Computed values

crystal, symmetry, system, measured, theory, calculated band-gap energy [eV]
trigonal ordered Si1.5Sn0.5C, P3m1, at 4 GPa, -, HSE06, 0.00
C4H6S2, Fdd2, -, -, r2SCAN+D3(BJ), 4.03
monoclinic LaInCu2Te4, P2/m, -, -, M08-HX, 2.65
rhombohedral KOsBr6, R-3m, at 1 GPa, -, r2SCAN, 0.34
orthorhombic NaGaSe2, Ibam, on the lattice of AgGaSe2, -, HSE06+D3, 2.92
chalcopyrite ZnSnSb2, -, "+3% uniaxial strain along [100], other dimensions held", unstrained ZnSnSb2 (I-42d): band gap 0.4 eV, PBEsol, 0.00
monoclinic Si2SO3, C2, C2 order with 38% unlike pairs, -, evGW@r2SCAN, 8.02
tetragonal ZnBiNO, P4/nmm, at 12 GPa, -, HSE06, 1.64
trigonal Ti6Al2O, P-3m1, -, -, WC, 0.00
C7H8O2Te, P-1, -1.5% uniaxial strain along [010], -, rev-vdW-DF2, 2.08
oxammite (C2H10N2O5), -, "+2.4% biaxial strain in the (100) plane, other dimensions held", -, HSE06+D3, 5.15
triclinic TiVMn2S8, P-1, P-1 order with 67% unlike pairs, -, HSE06, 0.00